1. hcp Ru in P63/mmc, +3% biaxial strain in the (10-10) plane, other dimensions held: GFN1-xTB (tight binding) (remark: without LO-TO splitting) maximum zone-center phonon frequency (no LO-TO splitting) 136 1/cm
2. rock-salt potassium chloride: PBEsol (remark: without LO-TO splitting) maximum zone-center phonon frequency (no LO-TO splitting) 135 1/cm [measured: highest zone-centre phonon 145.4 cm⁻¹]
3. wurtzite gallium antimonide: PBE (remark: without LO-TO splitting) maximum zone-center phonon frequency (no LO-TO splitting) 213 1/cm [measured: GaSb (zinc blende, F-43m): highest zone-centre phonon 225.6 cm⁻¹ (Raman scattering)]
4. Nb3Fe3Ga2C2 in P-4m2: MACE-MPA-0 (machine-learned potential) (remark: without LO-TO splitting) maximum zone-center phonon frequency (no LO-TO splitting) 687 1/cm
5. B2 potassium iodide, (110)-plane biaxial strain: +0.8%: PBEsol (remark: without LO-TO splitting) maximum zone-center phonon frequency (no LO-TO splitting) 77 1/cm [measured: KI (Fm-3m): highest zone-centre phonon 101 cm⁻¹ (film, far-infrared transmission)]
6. L10 NiZn in P4/mmm, (001)-plane biaxial strain: +3%: PBEsol (remark: without LO-TO splitting) maximum zone-center phonon frequency (no LO-TO splitting) 273 1/cm
7. wurtzite ZnO in P63mc, -2.4% biaxial strain in the (0001) plane, other dimensions held: PBEsol (remark: without LO-TO splitting) maximum zone-center phonon frequency (no LO-TO splitting) 573 1/cm [measured: unstrained ZnO (P63mc): highest zone-centre phonon 551.7 cm⁻¹ (single crystal, 10 K, inelastic neutron scattering)]
8. SnGe4Si in C2: PET-OMAD-S (machine-learned potential) (remark: without LO-TO splitting) maximum zone-center phonon frequency (no LO-TO splitting) 357 1/cm
9. Cu5Cl4Br in I4/mmm: PET-OMat-S (machine-learned potential) (remark: without LO-TO splitting) maximum zone-center phonon frequency (no LO-TO splitting) 224 1/cm
10. 2H-tin disulfide, (0001)-plane biaxial strain: -1%: LDA (remark: without LO-TO splitting) maximum zone-center phonon frequency (no LO-TO splitting) 345 1/cm [measured: unstrained SnS2 (P-3m1): highest zone-centre phonon 339 cm⁻¹ (single crystal, room-temperature far-infrared reflectivity)]
11. CrOF, freestanding sheet: r2SCAN (remark: without LO-TO splitting) maximum zone-center phonon frequency (no LO-TO splitting) 651 1/cm
12. Mn2Pt3Ni3 in Pmmm: MACE-MPA-0 (machine-learned potential) (remark: without LO-TO splitting) maximum zone-center phonon frequency (no LO-TO splitting) 236 1/cm
13. Mg5ZnO6 in Cmmm, (001)-plane biaxial strain: -0.5%: PBEsol (remark: without LO-TO splitting) maximum zone-center phonon frequency (no LO-TO splitting) 568 1/cm
14. Pb2ZrSnO6 in R3m: MACE-MPA-0 (machine-learned potential) (remark: without LO-TO splitting) maximum zone-center phonon frequency (no LO-TO splitting) 718 1/cm
15. Pb4Cd2Se4TeS in Amm2: MACE-MPA-0 (machine-learned potential) (remark: without LO-TO splitting) maximum zone-center phonon frequency (no LO-TO splitting) 180 1/cm
16. NaFeN in P63mc, (10-10)-plane biaxial strain: -1%: PET-OMat-S+D3(BJ) (machine-learned potential) (remark: without LO-TO splitting) maximum zone-center phonon frequency (no LO-TO splitting) 641 1/cm